{"formula": "rhombohedral WSTe", "sg": "R3m", "xc": "rev-vdW-DF2", "lattice parameter a [Å]": 3.352, "length of lattice vector c [Å]": 19.80, "mass density [g/cm3]": 8.883, "mean NN distance [Å]": 2.535, "shortest bond length from S to its first coordination sphere [Å]": 2.439, "maximum first-shell S–neighbour separation r_max [Å]": 2.439}
{"formula": "rhombohedral scandium(III) sulfide (Sc2S3)", "sg": "R-3c", "case": "+0.8% (11-20) biaxial strain", "expt.": "unstrained Sc2S3 (Fddd): band gap 2.78 eV", "xc": "r2SCAN+rVV10", "calculated minimum direct energy gap [eV]": 2.059}
{"formula": "chalcopyrite CuGaTe2", "sg": "I-42d", "xc": "DFT-PBEsol", "remark": "without LO-TO splitting", "highest-frequency Γ mode without LO–TO splitting [1/cm]": 205}
{"formula": "rhombohedral TaIrRuAl", "sg": "R3m", "xc": "MACE-MPA-0 (machine-learned potential)", "incompressibility [GPa]": 278}
{"formula": "In2GaAlP4", "sg": "R3m", "xc": "PBEsol+D3", "formation energy from the elements [eV atom⁻¹]": -0.31}
{"formula": "pseudobrookite Sc2TiO5", "xc": "DFT-r2SCAN", "min. optical phonon freq. at Γ (imag. as negative) [1/cm]": 102.7, "lattice thermal conductivity at 300 K, averaged over x, y and z [W/mK]": 9.063, "average κ_L at 300 K (isotopically pure) [W/mK]": 9.076}
{"formula": "CaAl2Te4", "sg": "I422", "xc": "PET-OMAD-S (machine-learned potential)", "remark": "without LO-TO splitting", "highest-frequency Γ mode without LO–TO splitting [1/cm]": 337}
{"formula": "monoclinic Hg2Zn2STe3", "sg": "Pm", "case": "at 4 GPa", "xc": "DFT-r2SCAN", "volume [Å³ per atom]": 27.4}
{"formula": "trigonal CaLaIrCu", "sg": "P3m1", "xc": "DFT-HSE06", "calculated band gap E_g [eV]": 0.00}
{"formula": "pyrite-type magnesium peroxide", "case": "ε_biax = -4.5% in the (001) plane, all other strains zero", "expt.": "MgO2 (Pa-3): optical gap 4.41 eV (nanostructure, UV-Vis absorption)", "xc": "DFT-HSE06", "calculated minimum direct energy gap [eV]": 7.009, "strain energy per atom [meV/atom]": 46.68, "⟨σ_∥⟩ (tension positive) [GPa]": -19.67}
{"formula": "rhombohedral Li2MgZnH6", "sg": "R3", "case": "at 3 GPa", "xc": "DFT-HSE06", "calculated minimum direct energy gap [eV]": 4.099}
{"formula": "K2NiF4-type Ca2SiO4", "sg": "I4/mmm", "case": "-1% biaxial strain in the (100) plane", "xc": "PBE0", "remark": "without LO-TO splitting", "highest-frequency Γ mode without LO–TO splitting [1/cm]": 779}